monoclinic C<sub>6</sub>H<sub>15</sub>N<sub>3</sub>O<sub>7</sub> (P2<sub>1</sub>); r²SCAN+D3(BJ) (remark: doubtful: two programs disagree under rVV10); lattice constant a: 7.596 Å [experiment: a = 7.851, b = 5.441, c = 12.806 Å (X-ray diffraction, on the paper's own axes)]
tetragonal RbCs<sub>3</sub>Se<sub>2</sub> (P-4m2); GGA-PBEsol; static dielectric constant: 6.7
trigonal Ag<sub>2</sub>Li<sub>7</sub> (P-31m); BEEF-vdW; formation energy: -0.10 eV per atom
tetragonal spinel V<sub>2</sub>ZnO<sub>4</sub>, (100) in-plane biaxial strain of +1%; MACE-MPA-0 (machine-learned potential); energy relative to the unstrained cell: 1.636 meV/atom; mean in-plane stress, positive in tension: 2.315 GPa
trigonal divanadium carbide (P-3m1); TPSS; density of states within about 0.2 eV of the Fermi level: 0.481 states/eV per atom
orthorhombic Cu<sub>5</sub>Co<sub>3</sub> (Pmm2); r²SCAN; volume: 11.2 Å³ per atom
tetragonal Cs<sub>2</sub>TeO<sub>2</sub>F<sub>4</sub> (I4/mmm); DFT-LDA (remark: doubtful); hole mass (harmonic mean over directions): 3.899 m_e
chalcopyrite cadmium silicon phosphide, uniaxially strained by -2.4% along [110]; HSE; lattice constant a: 5.626 Å; lattice constant c: 10.63 Å; density: 3.997 g/cm³; mean distance to the nearest neighbour: 2.320 Å; shortest distance from Cd to its first shell of neighbours: 2.544 Å; longest distance from Cd to its first shell of neighbours: 2.561 Å [experiment: unstrained CdSiP2 (chalcopyrite, I-42d): density 3.97 g/cm³ (pycnometric); unstrained CdSiP2 (tetragonal, I-42d): a = 5.678, c = 10.423 Å]
rhombohedral CrKF<sub>6</sub> (R-3), collinear up-up-down state; HISS (remark: doubtful); calculated band gap: 4.07 eV
MoW<sub>2</sub>S<sub>6</sub>, 2D sheet; HSE; electron affinity: 4.08 eV
rhombohedral Ag<sub>6</sub>SrF<sub>8</sub> (R-3); PET-MAD-S 1.6 (machine-learned potential); bulk modulus: 62 GPa
monoclinic C<sub>10</sub>H<sub>4</sub>Sb<sub>2</sub>S<sub>2</sub> (P2<sub>1</sub>/c); r²SCAN+D3(BJ); density of states within about 0.4 eV of the Fermi level: 0.087 states/eV per atom
rhombohedral WY<sub>6</sub>S<sub>12</sub> (R-3), (0001) in-plane biaxial strain of -2.4%; GGA-PBEsol; hole mass (harmonic mean over directions): 0.587 m_e; energy relative to the unstrained cell: 11.71 meV/atom; mean in-plane stress, positive in tension: -3.433 GPa
FeCl2F6 (R-3); r²SCAN+D3(BJ) (remark: doubtful); formation energy: -1.38 eV per atom
tetragonal SnZrSi<sub>2</sub>O<sub>8</sub> (I-4), (001) in-plane biaxial strain of -3%; HSE; calculated band gap: 5.13 eV
CsScH₂P₂O₈ (P2₁/c, #14), uniaxial strain ε = +1.5% along [100]; HSE; calculated smallest direct gap: 7.087 eV
trigonal Zr<sub>2</sub>Mo<sub>2</sub>S<sub>5</sub>Te<sub>3</sub> (P3m1); r²SCAN+rVV10; calculated band gap: 0.00 eV
tetragonal Sn<sub>2</sub>InCu<sub>4</sub>Sb (I4/mmm); GGA-PBEsol; formation energy: 0.20 eV per atom
tetragonal Al<sub>4</sub>SnRhSc (P4/mmm), (100) in-plane biaxial strain of -0.5%; SevenNet-l3i5 (machine-learned potential); volume: 18.1 Å³ per atom
tetragonal Pd<sub>3</sub>Ni<sub>4</sub> (I4/mmm); PET-OMat-S (machine-learned potential); lowest optical phonon at the zone centre (negative if imaginary): 79.85 cm⁻¹
L10 NiPt (P4/mmm); HSE; calculated band gap: 0.00 eV [experiment: Pt0.5Ni0.5 (alloy, disordered fcc, Fm-3m): band gap 0 eV (a metal, no gap)]
trigonal In<sub>3</sub>Al<sub>9</sub>N<sub>2</sub> (P-3m1); HSE; density of states within about 0.4 eV of the Fermi level: 0.298 states/eV per atom
rhombohedral Pt<sub>3</sub>PdSc<sub>4</sub> (R-3m); MACE-MPA-0 (machine-learned potential); elastic constant C44: 34.14 GPa; Poisson's ratio (Hill average): 0.358; longitudinal speed of sound in a polycrystal: 4.202 km/s; transverse speed of sound in a polycrystal: 1.976 km/s; elastic Debye temperature: 252.9 K
cubic BiAgRb<sub>2</sub>F<sub>6</sub> (Fm-3m), lattice parameters set to Rb<sub>2</sub>AgYF<sub>6</sub> values; HSE; onset of strong absorption (10 per μm): 4.816 eV; reflectance at 589 nm: 5.004 %; refractive index at 589 nm: 1.576; extinction coefficient at 589 nm: 0.000; refractive index at 193 nm: 1.488; extinction coefficient at 193 nm: 0.620